formula & symmetry & case & functional & remark & result & lab value \\
\hline
MgRuPb2O6 & C2/m & - & HSE & - & magnetization M 0.20 μB/atom & - \\
BaCaS2 & P63/mmc & - & LDA & - & lowest ω$_{opt}$(Γ) (< 0 if imaginary) 66.08 cm⁻¹ & - \\
FeNb$_5$ & P4/mmm & (001) in-plane biaxial strain of +1.6%, no out-of-plane cell relaxation & PBEsol+SOC & - & magnetization M 0.10 μB/atom & - \\
LiCsGeF$_6$ & P312 & under biaxial strain of -1.5% in the (0001) plane & HISS & - & theoretical minimum direct band gap 9.712 eV; energy relative to the unstrained structure 1.309 meV per atom; direction-averaged in-plane stress σ$_{ip}$ (positive for tension) -0.848 GPa & - \\
WN2 & Fd-3m & - & GGA-PBEsol & - & volume per atom 25.6 Å³ per atom & WN2 (R-3m): volume 13.18 Å³/atom (diffraction) \\
InTa$_8$ & I4/mmm & - & r²SCAN & - & near-Fermi-level density of states (DOS, window half-width ≈ 0.2 eV) 0.918 states/eV per atom & - \\
InPtZrLi & F-43m & - & r²SCAN & - & conduction-band effective mass 1.29 mₑ & - \\
ilmenite-type zinc metatitanate & - & under biaxial strain of -1.2% in the (0001) plane & r²SCAN+D3(BJ)-ATM & - & lowest ω$_{opt}$(Γ) (< 0 if imaginary) 145.0 cm⁻¹; relative permittivity ε$_r$ (electronic contribution, averaged over directions) 5.303; mean long-wavelength refractive index 2.303; birefringence Δn (n$_e$ − n$_o$) -0.203 & - \\
Ga$_2$La$_6$NO & Fm-3m & - & GGA-PBEsol & - & crystallographic density D$_x$ 6.798 g/cm3; average nearest-neighbour interatomic distance 2.679 Å; unit cell dimension a 9.933 Å; average nearest-neighbor distance at the 12-coordinate Ga site 3.512 Å & - \\
Al$_4$PtSi & P4/mmm & - & r²SCAN+rVV10 & - & theoretical bandgap 0.00 eV & - \\
YCaLiF$_6$ & P3 & - & mBEEF & doubtful: the cell isn't fully relaxed & volume per atom 11.7 Å³ per atom & - \\
alpha-titanium & - & (10-10) in-plane biaxial strain of +2.4%, no out-of-plane cell relaxation & AM05 & - & lowest ω$_{opt}$(Γ) (< 0 if imaginary) 126.0 cm⁻¹ & - \\
GaSiO$_3$ & P-31m & strained +0.75% in shear between [0001] and [11-20] & r²SCAN & - & ε$_s$ 7.8 & - \\
BiLu$_2$SbO$_6$ & R3 & - & rVV10 & - & m$_h$* (harmonic average over directions) 5.151 mₑ; energy of mixing ΔE$_{mix}$ (reference states: LuBiO$_3$ and LuSbO$_3$, both in space group R3c) 16.68 meV per atom & - \\
Al$_4$Ga$_2$P$_3$As$_3$ & P3m1 & - & r²SCAN & - & m$_h$* (harmonic average over directions) 0.341 mₑ & - \\
Ba$_2$SiGe & Amm2 & - & MACE-MPA-0 (machine-learned potential) & - & E$_{form}$ -0.50 eV per atom & - \\
In5AlP6 & Pmm2 & - & GGA-PBEsol & without LO-TO splitting & highest Γ-point phonon frequency 411 cm⁻¹ & - \\
Cr$_3$VSeS$_5$ & P1 & - & GW (G0W0@r²SCAN) & not the ground state & theoretical bandgap 1.04 eV & - \\
Nb$_2$TiCN$_2$ & P-3m1 & - & PET-OMAD-S (machine-learned potential) & - & modulus of rigidity (Hill average) 132.9 GPa; modulus of elasticity (Hill average) 343.8 GPa; elastic stiffness c11 437.0 GPa; elastic stiffness c12 165.0 GPa; elastic stiffness c13 220.6 GPa; elastic stiffness c33 404.6 GPa & - \\
ZrVW2 & P4/mmm & - & LDA & - & volume per atom 15.8 Å³ per atom & - \\
FrBrCl & C2/m & - & r²SCAN & - & theoretical bandgap 2.71 eV & - \\
VCrPt4 & Pmmm & +3% uniaxial strain along [010], other dimensions held & PBEsol+DMFT & - & maximum long-time d-shell magnetic moment in the paramagnetic phase 3.202 Bohr magnetons; max. instantaneous d moment 3.547 Bohr magnetons & - \\
kesterite CZGS & - & under biaxial strain of +2% in the (100) plane & r²SCAN & without LO-TO splitting & highest Γ-point phonon frequency 359 cm⁻¹ & - \\
Ga$_6$InAs$_5$Sb$_2$ & Imm2 & (001) in-plane biaxial strain of +2%, no out-of-plane cell relaxation & PET-OMAD-S (machine-learned potential) & without LO-TO splitting & highest Γ-point phonon frequency 243 cm⁻¹ & - \\
α-quartz SiO2 & P3221 & at 3 GPa & TPSS & - & theoretical minimum direct band gap 6.490 eV & SiO2 (P42/mnm) at ambient pressure: optical gap 8.75 eV (single crystal, 290 K, optical absorption threshold) \\
TlPS$_2$Se$_2$ & C2 & - & r²SCAN & without LO-TO splitting & highest Γ-point phonon frequency 551 cm⁻¹ & - \\
La$_2$SrBaF$_{10}$ & C2 & - & r²SCAN & - & relative permittivity ε$_r$ (electronic contribution, averaged over directions) 2.458; mean long-wavelength refractive index 1.568 & - \\
α-Bi2SeO5 & Aem2 & - & HISS+SOC & - & theoretical bandgap 4.24 eV & - \\
PdV$_5$ & Cmmm & ε_[001] = -0.75%, uniaxial & MEAM (force field) & doubtful: it relaxed to a cell whose proportions differ from the given one's by over 8% & energy relative to the unstrained structure 0.123 meV per atom; axial stress under uniaxial loading (tensile positive) -0.385 GPa & - \\
AlMg$_2$ & P6$_3$/mmc & - & r²SCAN & - & product of resistivity and electron mean free path along the c direction 8.069 10⁻¹⁶ Ω m² & - \\
AlIn$_6$Sb$_7$ & R3m & - & B3LYP+SOC & - & theoretical minimum direct band gap 0.265 eV & - \\
AuAg$_3$Ca$_4$Sb$_4$ & Imm2 & - & r²SCAN & - & E$_{form}$ -0.82 eV per atom & - \\